Calculated properties

Li3Au in Fm-3m
functional: PBEsol
bulk modulus: 37 GPa

CaPb3Se4 in Pm-3m, no. 221
functional: PET-OMAD-S (machine-learned potential)
bulk modulus: 48 GPa

Cs2LiBiCl6 in Fm-3m
functional: PBEsol
bulk modulus: 22 GPa

SnGe4C in I-4m2
functional: PET-OMAD-S (machine-learned potential)
bulk modulus: 79 GPa

Mo2TaWN2 in P4mm, no. 99
functional: PBEsol
bulk modulus: 338 GPa

Mg3ZnO4 in Pm-3m, no. 221
functional: PBEsol
bulk modulus: 166 GPa

rock-salt ScN
functional: CHGNet 0.3.0 (machine-learned potential)
bulk modulus: 171 GPa
experiment: bulk modulus 221 GPa (powder, synchrotron XRD in a diamond anvil cell to 53.9 GPa)

matlockite-type BaFCl in P4/nmm, no. 129, under 6 GPa pressure
functional: PET-OMAD-S (machine-learned potential)
bulk modulus: 74 GPa
experiment: BaFCl (P4/nmm) at ambient pressure: bulk modulus 44 GPa (single crystal, 298 K, ultrasonic pulse echo and Brillouin scattering)

VCoSi in F-43m, no. 216
functional: PBEsol
bulk modulus: 209 GPa

Ti3Ni2 in P-3m1, no. 164
functional: PBEsol
bulk modulus: 141 GPa

wurtzite GaN, ε_biax = +0.8% in the (11-20) plane
functional: PBEsol
bulk modulus: 181 GPa
experiment: GaN (wurtzite, P63mc): bulk modulus 187 GPa (bulk material, high-pressure X-ray diffraction)

matlockite-type BaFI in P4/nmm, no. 129
functional: PBEsol
bulk modulus: 34 GPa
experiment: bulk modulus 47 GPa

w-AlN
functional: PET-OMAD-S (machine-learned potential)
bulk modulus: 193 GPa
experiment: bulk modulus 207.9 GPa (wurtzite)

cubic GaSb, ε_biax = -1.2% in the (001) plane
functional: PBEsol
bulk modulus: 55 GPa
experiment: unstrained GaSb (zincblende, F-43m): bulk modulus 56 GPa

antiperovskite La3AlN
functional: PET-OMAD-S (machine-learned potential)
bulk modulus: 65 GPa

KSnP in P63mc
functional: rev-vdW-DF2
bulk modulus: 28 GPa